{"compound": "magnesium telluride", "space_group": "Fm-3m", "system": "started as P3221", "method": "PET-MAD-S 1.6+D3(BJ) (machine-learned potential)", "volume [Å³ per atom]": 26, "measured": "MgTe (P63mc): volume 32.42 Å³/atom (diffraction)"}
{"compound": "V2W3C2N3", "space_group": "Pm", "system": "+1.5% biaxial strain in the (001) plane", "method": "DFT-r2SCAN", "density of states within about 0.2 eV of the Fermi level [states/eV per atom]": 0.197}
{"compound": "Ba2La2MnO6", "space_group": "I4/mmm", "system": "-1.5% uniaxial strain along [110]", "method": "DFT-PBEsol", "magnetic moment [μB per atom]": 0.4}
{"compound": "Mo3Ir", "space_group": "Pm-3n", "system": "+1.5% biaxial strain in the (110) plane", "method": "DFT-r2SCAN", "density [g/cm³]": 12.76, "mean distance to the nearest neighbour [Å]": 2.562, "shortest distance from Ir to its first shell of neighbours [Å]": 2.759, "longest distance from Ir to its first shell of neighbours [Å]": 2.813, "strain normal to the (110) plane [%]": -1.422}
{"compound": "ordered Hg0.25Zn0.75Te", "space_group": "P3m1", "method": "Stillinger-Weber (force field)", "elastic constant C44 [GPa]": 15.73, "Poisson's ratio (Hill average)": 0.334, "longitudinal speed of sound in a polycrystal [km/s]": 3.416, "transverse speed of sound in a polycrystal [km/s]": 1.707, "elastic Debye temperature [K]": 184.3}
{"compound": "L12 Ni3Ge", "method": "SCAN", "remark": "doubtful", "density of states within about 0.2 eV of the Fermi level [states/eV per atom]": 0.494}
{"compound": "AuCuIn2Sn4", "space_group": "P-3m1", "method": "DFT-PBEsol", "density of states within about 0.2 eV of the Fermi level [states/eV per atom]": 0.363}
{"compound": "ordered ZnS0.5Se0.5", "space_group": "P3m1", "method": "SevenNet-l3i5 (machine-learned potential)", "formation energy [eV per atom]": -0.7}
{"compound": "HfZrSe2Te2", "system": "two-dimensional crystal, +3% uniaxial strain along a shortest lattice vector", "method": "DFT-PBE", "remark": "doubtful", "density of states within about 0.2 eV of the Fermi level [states/eV per atom]": 0.106}
{"compound": "ordered W0.5Mo0.5S2", "space_group": "P-6m2", "method": "optB88-vdW", "computed band gap [eV]": 0.8, "measured": "W0.5Mo0.5S2 (alloy, P63/mmc): band gap 1.4 eV (photoluminescence at ambient conditions)"}
{"compound": "hexaindium heptasulfide", "space_group": "P21/m", "method": "PET-OMAD-S (machine-learned potential)", "volume [Å³ per atom]": 23, "measured": "volume 22.86 Å³/atom (diffraction)"}
{"compound": "WMoS2Se2", "space_group": "P3m1", "system": "-3% biaxial strain in the (0001) plane", "method": "PET-MAD-S 1.6+D3(BJ) (machine-learned potential)", "volume [Å³ per atom]": 18}
{"compound": "ordered Hf0.5Zr0.5", "space_group": "P-6m2", "method": "DFT-PBEsol", "volume [Å³ per atom]": 22}
{"compound": "YNi4Zn8", "space_group": "I4/mmm", "method": "DFT-PBE", "lattice constant a [Å]": 8.559, "lattice constant c [Å]": 5.048}
{"compound": "Cs2SnBrClI4", "space_group": "I4mm", "system": "+3% biaxial strain in the (001) plane, other dimensions held", "method": "HSE03", "computed band gap [eV]": 1.4}
{"compound": "ordered Zr0.25Ti0.75O2", "space_group": "C222", "system": "+1.2% biaxial strain in the (100) plane", "method": "GFN1-xTB (tight binding)", "energy relative to the unstrained cell [meV/atom]": 1.870, "mean in-plane stress, positive in tension [GPa]": 2.256}
{"compound": "LaYAl2O6", "space_group": "I-42m", "system": "-3.6% biaxial strain in the (001) plane, other dimensions held", "method": "DFT-PBEsol", "energy relative to the unstrained cell [meV/atom]": 43.83, "mean in-plane stress, positive in tension [GPa]": -20.33}
{"compound": "NaP2BiSe6", "space_group": "P21", "system": "-1% biaxial strain in the (001) plane", "method": "DFT-PBE", "longest distance from Bi to its first shell of neighbours [Å]": 3.159, "strain normal to the (001) plane [%]": 0.987}
{"compound": "PbTi3O8", "space_group": "Cmmm", "method": "DFT-PBEsol", "hole mass (harmonic mean over directions) [m_e]": 1.938}
{"compound": "AlAg", "space_group": "P4/nmm", "system": "on the lattice of AlCu", "method": "RPBE", "computed band gap [eV]": 0.0}
{"compound": "ordered W0.5Mo0.5Te2", "space_group": "P-6m2", "system": "+3% biaxial strain in the (0001) plane", "method": "DFT (LDA)", "electron effective mass [electron masses]": 0.74}
{"compound": "Bi2Sb2Se3TeS2", "system": "two-dimensional crystal", "method": "DFT-PBEsol", "remark": "doubtful", "ionization energy [eV]": 5.7}
{"compound": "ordered In0.5Al0.5N", "space_group": "Pmn21", "method": "PET-MAD-S 1.6 (machine-learned potential)", "volume [Å³ per atom]": 13}
{"compound": "Mg2CdZn2Te5", "space_group": "Imm2", "method": "HSEsol", "computed band gap [eV]": 2.2}
{"compound": "Sn3ICl5", "system": "two-dimensional crystal", "method": "HSE06@PBE", "computed band gap [eV]": 3.1}
{"compound": "FeSi-type RuSi", "space_group": "P213", "method": "DFT-PBEsol", "shear modulus (Hill average) [GPa]": 110.4, "Young's modulus (Hill average) [GPa]": 285.8, "elastic constant C11 [GPa]": 330.4, "elastic constant C12 [GPa]": 181.6, "elastic constant C44 [GPa]": 143.9}
{"compound": "ordered InAs0.5Sb0.5", "space_group": "P-4m2", "method": "DFT-r2SCAN", "volume [Å³ per atom]": 32}
{"compound": "SnS2", "system": "sheet", "method": "revPBE+D3(BJ)", "hole mass (harmonic mean over directions) [m_e]": 0.863}
{"compound": "ilmenite-type LiAsO3", "space_group": "R-3", "system": "+1.6% biaxial strain in the (0001) plane", "method": "PET-OMAD-S (machine-learned potential)", "volume [Å³ per atom]": 10, "measured": "unstrained LiAsO3 (R-3): volume 9.48 Å³/atom (diffraction)"}
{"compound": "MgAgC2", "space_group": "P-6m2", "system": "at 6 GPa", "method": "PET-MAD-S 1.6 (machine-learned potential)", "volume [Å³ per atom]": 13}
{"compound": "IrAuGe2", "space_group": "Pmn21", "method": "PET-OMAD-S (machine-learned potential)", "shear modulus (Hill average) [GPa]": 47.39, "Young's modulus (Hill average) [GPa]": 128.6}
{"compound": "Sn4Se3STe4", "system": "two-dimensional crystal, +2% biaxial strain in its plane", "method": "DFT-PBE", "remark": "doubtful", "energy relative to the unstrained cell [meV/atom]": 6.438}